Calculated properties

1. SrAg2GeS4 (space group No. 121): r2SCAN meta-GGA total magnetic moment per atom 0.00 μ_B/atom
2. Zr8ON4 (space group No. 115): r2SCAN meta-GGA total magnetic moment per atom 0.00 μ_B/atom
3. La6ZnSi2(100) slab (space group No. 71): r2SCAN meta-GGA surface energy 0.90 J m-2
4. Bi2AlSe4Br (space group No. 12): AMSET without the carriers' screening of phonons (r2SCAN's bands fitted to HSE06's, with spin-orbit coupling) fraction of electron scattering due to polar phonons in the pure crystal at 600 K 97 %, thermoelectric power factor (PF) anisotropy ratio, best/worst axis, with electron doping optimised for the best axis (AMSET, T = 600 K) 4.9, maximum n-type power factor along the best axis at 600 K (AMSET) 13.5 μW/(cm K²), electron conductivity σ_n at 600 K (10¹⁹ electrons/cm³, AMSET) 18 S/cm, AMSET carrier mobility at an n-type doping level of 10¹⁹ cm⁻³ and T = 600 K 11 cm² V⁻¹ s⁻¹
5. Tc2Fe3Al3(011) slab (space group No. 71): r2SCAN meta-GGA surface energy 2.27 J m-2
6. VB2O4 (space group No. 15): r2SCAN+U+rVV10 formation energy per atom -2.55 eV per atom
7. YPt8P2 (space group No. 12): phonons alone in PBEsol, at 300 K electron MFP at room temperature 6.4 nm
8. Y4Ir7Si6 (space group No. 229): r2SCAN meta-GGA formation energy per atom -1.09 eV per atom
9. Sr3Ga3SbSi2O14 (space group No. 150): HSE06 hybrid DFT calculated electronic band gap 5.52 eV
10. Si5Se6 (space group No. 166): r2SCAN+D4 mass per unit volume 4.48 g/cc, E_compound − E_competing phases 373 meV/atom, total DOS at the Fermi energy 0.25 per eV per atom
11. Dy3Ni6Ga2 (space group No. 229): r2SCAN+rVV10 redness minus yellowness (a* − b*) -14.6
12. α-HfF4: r2SCAN meta-GGA bulk modulus 114 GPa
13. Mn5Co6As(010) slab (space group No. 65): r2SCAN meta-GGA surface energy 2.01 J m-2
14. spinel Sn3N4 (space group No. 227): HSE06 hybrid DFT calculated E_g^dir 1.64 eV [observed: band gap = 1.6 eV (powder, soft X-ray absorption and emission spectroscopy)]
15. Zn3BeTe4 (space group No. 121), temperature: 300: r2SCAN+rVV10 lattice thermal conductivity along the c axis at room temperature (BTE, r2SCAN) 15.11 W/(m·K)
16. ZnBe2Te3 (space group No. 44): r2SCAN+rVV10 total magnetic moment per atom 0.00 μ_B/atom
17. Sc6Ru5 (space group No. 71): r2SCAN meta-GGA average volume per atom 17.7 Å3/atom
18. ZnTeO4 (space group No. 13): G0W0@r2SCAN (with r2SCAN's spin-orbit coupling added) calculated smallest direct gap from G0W0 with spin-orbit coupling 3.51 eV, calculated difference between the direct and fundamental band gaps (G0W0+SOC) 0.34 eV
19. NdRh3H6(001) slab (space group No. 8): r2SCAN meta-GGA (remark: perhaps lowered by a distortion) surface energy 0.77 J m-2
20. ZrNbMo (space group No. 129): r2SCAN+rVV10 (remark: the magnetic order is undecided) largest site-resolved magnetic moment 0.20 Bohr magnetons, J_s 0.09 T, absolute DOS spin polarization at E_F 1 %, energy change from FM to the most stable non-FM ordering 0.0 meV per magnetic atom
21. Ge(NH2)2F2 (space group C2/m): HSE06 hybrid DFT calculated E_g^dir 5.75 eV
22. Sc5Se5S (space group C2/m): r2SCAN meta-GGA shear modulus of elasticity 50 GPa, elastic modulus (E) 123 GPa
23. Ti3WC4 (space group R-3m): time-dependent r2SCAN energy of the dominant peak in the electron energy-loss spectrum from time-dependent DFT 24.5 eV
24. InTe (space group No. 194), temperature: 300, bands: hse06, carriers: electrons, doping: 19: perturbation theory (r2SCAN) electronic contribution to the dielectric constant as entered in AMSET 8.3
25. Th2Pd (space group No. 140): phonons alone in r2SCAN, at 300 K mean free path of conduction electrons at room temperature with the r2SCAN meta-GGA 3.1 nm
26. Zr3SiO8 (space group No. 121): a calculation of effective masses (r2SCAN on HSE06's structure, without spin-orbit coupling) energy separation between the CBM and the opposite-spin conduction band edge 0.00 eV, energy separation to the next conduction band at the CBM 0.14 eV, minimum splitting between the top two valence bands near the VBM 0.00 eV, smallest principal effective mass of holes 2.38 mₑ, m_h* along the heaviest direction 2.97 mₑ, depth of the highest opposite-spin valence state below the valence band maximum 0.00 eV
27. ordered Hf0.5Zr0.5(10-13) slab (space group No. 187): r2SCAN meta-GGA surface energy 1.98 J m-2
28. Cu5In(10-12) slab (space group No. 189): r2SCAN meta-GGA E_vac − E_F 4.41 eV
29. NiTi2O5 (space group No. 15): r2SCAN+U mass per unit volume 4.65 g/cc, E_compound − E_competing phases 18 meV/atom
30. TaCo3Ga2 (space group P-3m1): r2SCAN+rVV10 formation energy per atom -0.29 eV per atom
31. Sc2BiSe (space group No. 141): r2SCAN meta-GGA spectral width of the hyperbolic region 0.00 eV, chroma √(a*² + b*²) 2, color coordinate L* 68, a* (CIE 1976 L*a*b*) -2, b* value 0.0, minimum plasma energy over polarizations 2.96 eV
32. ordered Mg0.25Hg0.25Zn0.5S (space group No. 121): Boltzmann equation in r2SCAN ratio of coherence conductivity κ_c to total lattice thermal conductivity κ_L at room temperature (BTE with the r2SCAN functional) 3.00 %, lattice thermal conductivity anisotropy κ_max/κ_min at room temperature (r2SCAN) 1.24, r2SCAN phonon thermal conductivity κ_ph in the direction of poorest heat conduction at room temperature 3.16 W/(m·K), mean relative phonon linewidth at room temperature (r2SCAN) 1.8 %, directionally averaged lattice thermal conductivity κ_L at room temperature from the r2SCAN phonon BTE 3.67 W/(m·K)